Simulation summary

Within SevenNet-0 (machine-learned potential), dolomite CaMgC₂O₆ [R-3, rhombohedral] is found to have a V/N of 11.0 Å³/atom. As measured, it has a volume of 10.69 Å³/atom (diffraction). Within PET-OMat-S (machine-learned potential), YbTe (ytterbium(II) telluride) [Fm-3m, cubic] is found to have a V/N of 27.7 Å³/atom. In experiments on it, the volume is 32.25 Å³/atom (diffraction). La₂PtSi₆ [Amm2, orthorhombic] (ε_biax = -0.8% in the (001) plane) was studied in PET-OMat-S (machine-learned potential), where its V/N equals 20.4 Å³/atom. Ba₂TiRuO₆ [P4/mmm, tetragonal] was studied in SevenNet-l3i5 (machine-learned potential), where its V/N equals 13.2 Å³/atom. Within DFT (PBE), Pb₂HfSnO₆ [P4/mmm, tetragonal] is found to have a V/N of 14.4 Å³/atom. MgO [Fm-3m] (+1% uniaxial strain along [111]) was studied in rigid-ion Morse (force field), where its V/N equals 9.6 Å³/atom. Measurements on unstrained MgO (Fm-3m) find a volume of 9.35 Å³/atom (300 K, diffraction). Within DFT (PBEsol), TaNbCN [Pm, monoclinic] (ε_biax = -1% in the (001) plane) is found to have a V/N of 10.8 Å³/atom. TlInSSe [P4/mmm, tetragonal] was studied in PW91, where its V/N equals 26.1 Å³/atom. LaY₂N₃ [P-3m1, trigonal] was studied in MACE-MPA-0 (machine-learned potential), where its V/N equals 16.0 Å³/atom. ZrSnTe₄ [P-3m1, trigonal] was studied in DFT-LDA, where its V/N equals 29.8 Å³/atom. Within MEAM (force field), Fe₄Ni [R-3m, rhombohedral] is found to have a V/N of 11.7 Å³/atom. Within DFT (PBEsol), InN (indium mononitride) [P6₃/mmc, hexagonal] is found to have a V/N of 12.9 Å³/atom. Experimentally, InN (P63mc) has a volume of 15.39 Å³/atom (diffraction). Within DFT (PBEsol), villiaumite (sodium fluoride) is found to have a V/N of 12.4 Å³/atom. Measurements on it find a volume of 12.44 Å³/atom (303 K, diffraction). Within DFT (PBEsol), ScAlO₃ (scandium orthoaluminate) [Cm, monoclinic] (uniaxial strain ε = -2.4% along [001]) is found to have a V/N of 11.0 Å³/atom. In the lab, unstrained ScAlO3 (Pnma) shows a volume of 9.30 Å³/atom (293 K, diffraction). Within PW91, ordered Sn₀.₇₅Ge₀.₂₅ [P-4m2, tetragonal] is found to have a V/N of 33.4 Å³/atom. Cs2IBr [P4/mmm] was studied in PET-MAD-S 1.6 (machine-learned potential), where its V/N equals 44.6 Å³/atom. Within MACE-MPA-0 (machine-learned potential), InAl₂BN₄ [P3m1, trigonal] is found to have a V/N of 10.7 Å³/atom. CsGaO₂ [Fd-3m, cubic] (at a pressure of 10 GPa) was studied in DFT (r2SCAN), where its V/N equals 17.1 Å³/atom. wurtzite Si₀.₅Ge₀.₅ [P6₃mc, hexagonal] was studied in vdW-DF-C09, where its V/N equals 21.8 Å³/atom. Within SevenNet-0 (machine-learned potential), CoBi₂SnO₆ [R3, rhombohedral] is found to have a V/N of 13.9 Å³/atom. Si₅C₃Ge₂ [Imm2, orthorhombic] (at a pressure of 3 GPa) was studied in GFN1-xTB (tight binding) (remark: doubtful: it relaxed to a cell whose proportions differ from the given one's by over 8%), where its V/N equals 15.3 Å³/atom. Within rigid-ion Morse (force field), Ba3ZrTi2O9 [Cmm2] (remark: doubtful) is found to have a V/N of 13.5 Å³/atom. Within PET-MAD-S 1.6+D3(BJ) (machine-learned potential), Sb2Se3 [Pnma] is found to have a V/N of 27.9 Å³/atom. When it is measured, the volume is 27.09 Å³/atom (diffraction). Within PET-OMat-S (machine-learned potential), ZrSi₂O₆ [C222, orthorhombic] (at a pressure of 2 GPa) is found to have a V/N of 17.1 Å³/atom. Within MACE-MPA-0 (machine-learned potential), Ti₇IrSi₈ [Pm, monoclinic] is found to have a V/N of 14.5 Å³/atom. ordered Ga₀.₈In₀.₂N [Immm, orthorhombic] was studied in PET-OMat-S (machine-learned potential), where its V/N equals 10.5 Å³/atom. Within PBE+U, Ba3V2P4O18 [P-1] is found to have a V/N of 14.7 Å³/atom. Within PET-OMat-S (machine-learned potential), SnSi₂Ge₃ [I-4m2, tetragonal] (ε_biax = -1.5% in the (001) plane) is found to have a V/N of 24.0 Å³/atom. CdAuSb [P4/nmm, tetragonal] (at a pressure of 1 GPa) was studied in CHGNet 0.3.0 (machine-learned potential), where its V/N equals 25.8 Å³/atom. Within MACE-MPA-0 (machine-learned potential), Co₃Ag [Imm2, orthorhombic] is found to have a V/N of 12.8 Å³/atom. Within DFT (PBEsol), perovskite-type ErRh₃C is found to have a V/N of 13.9 Å³/atom. Within RPBE, Mn₃AlC [Pm-3m, cubic] (at a pressure of 5 GPa) is found to have a V/N of 11.0 Å³/atom.